Calculated properties

## Ba2IrCuS5O (space group Cm)
DFT (LDA) results
remark: doubtful
density of electronic states g(E) within roughly 0.4 eV on either side of the Fermi level: 0.514 states/eV per atom

## Ag1 I2 Rb1 (space group I-4m2, no. 119)
DFT-PBEsol results
B0: 19 GPa

## Mg2VIn3S8 (space group R-3m), neutral Mg interstitial, 28-atom cell
WC results
density of electronic states g(E) within roughly 0.4 eV on either side of the Fermi level: 0.211 states/eV per atom
spin polarization ratio near the Fermi energy: 76.56 %
total spin magnetic moment of the cell: 5.581 Bohr magnetons
highest spin moment of any atom: 2.393 Bohr magnetons

## Al2 Cu1 Pt1 Ru2 (space group Cmmm, no. 65)
DFT-PBEsol results
remark: without LO-TO splitting
highest optical phonon frequency at Γ: 341 cm^-1

## Ca2Ga2O5 (space group Ima2), P substituting for Ga (6-fold site), 1 in 8
DFT-HSE06 results
calculated largest energy gap near the Fermi level: 2.743 eV
calculated E_gap (HOMO-LUMO): 2.743 eV

## Hf1 N4 Ti4 (space group I4/m, no. 87)
r²SCAN+SOC results
density of electronic states g(E) within roughly 0.2 eV on either side of the Fermi level: 0.478 states/eV per atom

## Ag2ZnF5 (space group Cmcm)
SevenNet-l3i5 (machine-learned potential) results
remark: without LO-TO splitting
highest optical phonon frequency at Γ: 395 cm^-1

## Ca1 Ir1 Sn3(100) (space group I4mm, no. 107), 4.7 Å film
r²SCAN+SOC results
WF: 4.07 eV

## Ge1 Mg1 O3 Sn1 (space group Cm, no. 8)
DFT-r2SCAN results
directionally averaged hole effective mass (harmonic mean): 1.752 m_e
median of the optical transition energies: 5.532 eV

## post-perovskite MgGeO3 (space group Cmcm, no. 63), Fe substitutional on Ge (Fe_{Ge}), 1 in 6
DD-RSH-CAM results
remark: doubtful: the run may have ended in a false, metastable or unconverged electronic or spin state
calculated largest energy gap near the Fermi level: 3.904 eV
calculated E_gap (HOMO-LUMO): 3.904 eV
total spin magnetic moment of the cell: 2 Bohr magnetons
highest spin moment of any atom: 2.433 Bohr magnetons
measured: undoped MgGeO3 (Pbca): optical gap 5.68 eV (polycrystal, 295 K, diffuse reflectance)

## NiCu2Zn3 (space group P4/mmm), (110) surface, 3.7 Å film
DFT (LDA) results
WF: 4.21 eV

## Sb1 Sn3 Y2 (space group I4_1/amd, no. 141)
LAK results
density of electronic states g(E) within roughly 0.4 eV on either side of the Fermi level: 0.345 states/eV per atom

## Ti1 V2 (space group Fd-3m, no. 227), Nb substitutional on Ti (Nb_{Ti}), 1 in 8
SCAN results
remark: doubtful: it includes the strain energy of another functional's geometry
substitution energy: -0.67 eV

## Mo4 Nb3 Ta4 V1 W4 (space group Amm2, no. 38)
DFT-r2SCAN results
heat of formation: -0.10 eV per atom

## ordered BaCd0.5Zn0.5OS (space group P3m1, no. 156)
DFT-r2SCAN results
effective mass of electrons: 0.28 m_e

## ordered Ta0.25Nb0.75Co3 (space group Im-3m, no. 229)
MACE-MPA-0 (machine-learned potential) results
average volume per atom: 12.2 Å³/atom

## RbZnP (space group P-6m2), (11-20) surface, 12.2 Å film
DFT-r2SCAN results
valence band maximum below the vacuum level: 3.56 eV

## Li1 Nb1 O2(11-20) (space group R3m, no. 160), 7.2 Å film
HISS+SOC results
remark: doubtful: it includes the strain energy of another functional's geometry
surface formation energy: 2.48 J/m^2

## Mn1 Sc1 Si1 (space group P4/nmm, no. 129)
DFT-PBEsol results
total magnetic moment per atom: 0.67 μB per atom

## As1 Sr1 (space group Immm, no. 71)
DFT-r2SCAN results
remark: doubtful: the gap is so narrow that the bands may be crossed or inverted
calculated lowest direct bandgap: 0.847 eV

## A15 Mo3Al (space group Pm-3n, no. 223)
rVV10 results
density of electronic states g(E) within roughly 0.4 eV on either side of the Fermi level: 0.449 states/eV per atom

## Cu1 Pd1 Zn2 (space group P4/mmm, no. 123)
N12-SX results
density of electronic states g(E) within roughly 0.4 eV on either side of the Fermi level: 0.266 states/eV per atom

## PbHg4Se5 (space group Imm2), (100) surface, 4.4 Å film
DFT-r2SCAN results
valence band maximum below the vacuum level: 5.82 eV

## ordered LiSn0.5Ge0.5S2 (space group Cm, no. 8), Ga substitutional on Sn (Ga_{Sn}), 1 in 4
DFT-HSE06 results
remark: doubtful: a hybrid seldom loses a moment, so this one has probably kept a false state from its start
calculated largest energy gap near the Fermi level: 1.314 eV
calculated E_gap (HOMO-LUMO): 0.000 eV
total spin magnetic moment of the cell: 0.000 Bohr magnetons
highest spin moment of any atom: 0.000 Bohr magnetons

## Ge3 Mn2 Pd1 Sc3 (space group Amm2, no. 38)
DFT-r2SCAN results
remark: not the ground state
density of electronic states g(E) within roughly 0.2 eV on either side of the Fermi level: 0.447 states/eV per atom
spin polarization ratio near the Fermi energy: 1.77 %
highest spin moment of any atom: 3.801 Bohr magnetons

## Pt2B (space group P63/mmc), Ir substituting for Pt, 1 in 16
DFT-PBEsol results
substitution energy: 0.27 eV

## Au2 Mg1 Sc1, slab model of the (110) surface, about 9 Å thick
DFT-HSE06 results
density of electronic states g(E) within roughly 0.2 eV on either side of the Fermi level: 0.429 states/eV per atom

## Co4 Ni1 (space group Immm, no. 71)
PET-OMat-S (machine-learned potential) results
average volume per atom: 10.8 Å³/atom

## Cd1 S2 Se1 Zn2(10-10) (space group P6_3mc, no. 186), 10.3 Å film
DFT-PBEsol results
CBM depth below vacuum: 4.14 eV

## Sr5N2S2 (space group C2/m)
DFT-PBEsol results
B0: 53 GPa

## hexagonal Nb5Si3, Cd substitutional on Nb (Cd_{Nb}) (8-fold site), 1 in 20
rev-vdW-DF2 results
remark: doubtful: it includes the strain energy of another functional's geometry
substitution energy: 2.60 eV

## Hf4 In5 Mg1(101) (space group P4/mmm, no. 123), 6.1 Å film
DFT-r2SCAN results
nearest-neighbor distance averaged over all atoms: 3.004 Å
slab thickness between the outermost nuclei: 6.680 Å
smallest interatomic separation: 2.971 Å